ZnCdGeSiO6 (R3, no. 146), uniaxial [0001] strain of +1% | PET-OMat-S (machine-learned potential) | strain energy 0.288 meV per atom | uniaxial stress (+ tensile, − compressive) 0.722 GPa
t-zirconium oxide, uniaxial [001] strain of -3% | PBEsol (remark: without LO-TO splitting) | ω_max(Γ) 679 1/cm [expt.: unstrained ZrO2 (tetragonal, P42/nmc): highest zone-centre phonon = 648 cm⁻¹ (powder, Raman spectroscopy)]
InSbSTe2, two-dimensional structure | PET-OMAD-S (machine-learned potential) (remark: without LO-TO splitting) | ω_max(Γ) 221 1/cm
orthorhombic FeSe (Cmme), -0.75% biaxial strain in the (001) plane | rVV10 | DOS near EF (about ±0.4 eV) 0.663 states/eV per atom | maximum local spin moment 1.773 μ_B | strain energy 0.527 meV per atom | average in-plane stress (tensile positive) -0.494 GPa
titanium monosulphide (P-6m2, no. 187), uniaxial [0001] strain of -1% | PET-OMAD-S (machine-learned potential) | strain energy 1.182 meV per atom | uniaxial stress (+ tensile, − compressive) -2.764 GPa
Al5PAs4 (Cm, no. 8) | r2SCAN | volume 22 Å3/atom
orthorhombic barium titanium oxide | PBEsol | volume 13 Å3/atom [expt.: volume = 12.85 Å³/atom (diffraction)]
PbSe (P63/mmc) | PBE | calculated density 6.459 g/cm^3 | ⟨dNN⟩ 3.008 Å | cell parameter a 5.209 Å | c lattice constant 6.262 Å | mean distance between the lead site and the 4 closest atoms 3.038 Å [expt.: PbSe (rock salt, Fm-3m): density = 8.26 g/cm³]
Sr2RuSnO6 (I4/m) | r2SCAN | volume 13 Å3/atom
PbVO3 (P4mm, no. 99), NM calculation | PBEsol | DOS near EF (about ±0.4 eV) 0.356 states/eV per atom | relative energy vs. FM start -209.0 meV per V atom
W2Mo2Se3Te5 (P3m1), +1% uniaxial strain along [0001] | rev-vdW-DF2 | strain averaged over the two transverse directions -0.061 %
InAlNSb (R3m, no. 160), lattice fixed to that of InGaNSb | PBE | DOS near EF (about ±0.2 eV) 0.249 states/eV per atom | bare c-axis plasma frequency ωp,c 2.064 eV | ρ × λ (directional average) 35.33 10⁻¹⁶ Ω m² | bulk resistivity × MFP, basal plane 28.93 10⁻¹⁶ Ω m²
bcc indium metal | r2SCAN | volume 27 Å3/atom [expt.: In (I4/mmm): volume = 25.49 Å³/atom (diffraction)]
WMoS3Se (P3m1, no. 156), (0001) biaxial strain, ε = -1.2% | GW (G0W0@PBE) | calculated Eg^dir 2.104 eV
CdZnSe2 (P3m1, no. 156), uniaxial [1-100] strain of -1% | PBEsol | cell parameter a 4.102 Å | c lattice constant 6.851 Å | calculated density 5.543 g/cm^3 | ⟨dNN⟩ 2.489 Å | minimum first-shell coordination distance d_min of Cd 2.596 Å | distance from cadmium to the furthest atom in its first coordination sphere 2.625 Å
PbSiN2 (P3m1), -0.5% biaxial strain in the (0001) plane | PBE+D3(BJ) | calculated Eg^dir 1.249 eV